First-principles data

Q: What does DFT (PBE) give for MnP-type PtGe?
A: The D(E) averaged from about 0.2 eV below to about 0.2 eV above E_F is 0.254 states/eV per atom.

Task: estimate the r2SCAN meta-GGA result for Sr₂CuCl₄I₂ (#139) (at 1.5 gigapascals).
Answer: mean nearest-neighbor separation 2.576 Å

Task: estimate the DFT (PBEsol) result for KLaZr2O6 (I-42m) (+4.5% biaxial strain in the (100) plane, other dimensions held) (remark: doubtful).
Answer: electron effective mass 1.81 m₀

Task: estimate the MACE-MPA-0 (machine-learned potential) result for ordered HgS₀.₅Se₀.₅ (#156).
Answer: lowest zone-center optical phonon frequency (negative if imaginary) 23.62 cm-1

When TiO2 (anatase, I41/amd) is measured, the smallest direct gap is 3.98 eV (experiment quoted from earlier work).
Task: estimate the DFT (PBE) result for TiO2 (Cmc21).
Answer: calculated minimum vertical band gap 3.273 eV

Task: estimate the PET-MAD-S 1.6 (machine-learned potential) result for TiNbCN (#156).
Answer: cell volume per atom 10.8 Å3/atom

Q: What does vdW-DF-cx give for Ba3PbO (Pm-3m) (on the lattice of Sr3PbO)?
A: The D(E) averaged from about 0.2 eV below to about 0.2 eV above E_F is 0.198 states/eV per atom, the G_Hill is 40.64 GPa, the Hill-averaged Young's modulus is 104.7 GPa, the elastic stiffness coefficient c11 is 151.8 GPa, the elastic stiffness coefficient c12 is 47.57 GPa and the elastic stiffness coefficient c44 is 34.38 GPa.

Task: estimate the r2SCAN meta-GGA result for ordered Sn₀.₂₅Si₀.₇₅ (#156) (under +4.5% shear between [112̄0] and [0001]).
Answer: calculated bandgap energy 0.00 eV

Q: What does r2SCAN meta-GGA give for LiZrNbAg (#25)?
A: The D(E) averaged from about 0.2 eV below to about 0.2 eV above E_F is 0.854 states/eV per atom.

When unstrained GaAs (F-43m) is measured, the highest zone-centre phonon is 269.1 cm⁻¹ (polycrystal, 295 K, micro-Raman).
Task: estimate the PW91 result for zinc blende GaAs (biaxial ε_∥ = -1.6%, (001) plane) (remark: without LO-TO splitting).
Answer: highest optical phonon frequency at Γ 263 cm-1

Q: What does DFT (PBEsol) give for Zn₃Se₂Te (#156)?
A: The electron effective mass is 0.09 m₀.

Task: estimate the DFT (PBE) result for cubic perovskite PbSnO₃ (remark: doubtful).
Answer: hole eff. mass (directional harmonic avg.) 1.493 m₀

Q: What does r2SCAN meta-GGA give for Ga₃AsP₂O₁₂ (#5) (biaxial ε_∥ = -0.8%, (100) plane)?
A: The cell volume per atom is 13.0 Å3/atom.

Q: What does DFT (PBEsol) give for ordered Si₀.₅Ge₀.₂₅Sn₀.₂₅ (#156) (uniaxial strain ε = +1.6% along [112̄0])?
A: The lattice constant a is 4.061 Å, the lattice parameter c is 6.709 Å, the ρ_calc is 4.244 g/cc, the mean nearest-neighbor separation is 2.431 Å, the d_min(Ge–first shell) is 2.461 Å and the longest Ge bond length in the first coordination shell is 2.648 Å.

In the lab, MnTe (P63/mmc) shows a band gap of 1.3 eV (roughly, an indirect gap, at liquid-helium temperature, on a bulk sample).
Task: estimate the DFT (PBE) result for MnTe (#194) (biaxial ε_∥ = -1%, (0001) plane).
Answer: calculated bandgap energy 0.20 eV

Q: What does CHGNet 0.3.0 (machine-learned potential) give for Y3AlO6 (R3) (-0.8% biaxial strain in the (0001) plane)?
A: The cell volume per atom is 12.8 Å3/atom.

Task: estimate the DFT (PBE) result for Pb₂BiTaO₆ (#87) (remark: doubtful: it includes the strain energy of another functional's geometry).
Answer: heat of formation -1.72 eV per atom

Q: What does GFN1-xTB (tight binding) give for ordered Hf₀.₂₅Ti₀.₇₅O₂ (#6) (biaxial ε_∥ = -1%, (001) plane) (remark: doubtful: it relaxed to a cell whose proportions differ from the given one's by over 8%)?
A: The electron effective mass is 2.81 m₀.

Task: estimate the rev-vdW-DF2 result for ordered W₀.₅Mo₀.₅Te₂ (#187) (at 1.5 gigapascals) (remark: without LO-TO splitting).
Answer: highest optical phonon frequency at Γ 286 cm-1

Q: What does PBE+D4 give for Sb₂SSeI₂ (#31)?
A: The electron effective mass is 0.31 m₀.

Task: estimate the Stillinger-Weber (force field) result for ordered CdS₀.₇₅Te₀.₂₅ (#156) (biaxial ε_∥ = -1.2%, (0001) plane).
Answer: lowest zone-center optical phonon frequency (negative if imaginary) 49.52 cm-1

Q: What does DFT (PBEsol) give for ordered CdSe₀.₇₅Te₀.₂₅ (#166)?
A: The calculated bandgap energy is 0.00 eV.

Task: estimate the GFN1-xTB (tight binding) result for B3AlP2As2 (R3m) (remark: without LO-TO splitting).
Answer: highest optical phonon frequency at Γ 731 cm-1

Q: What does DFT-LDA give for ZrPtSe₄ (#164) (remark: doubtful: it includes the strain energy of another functional's geometry)?
A: The heat of formation is -0.87 eV per atom.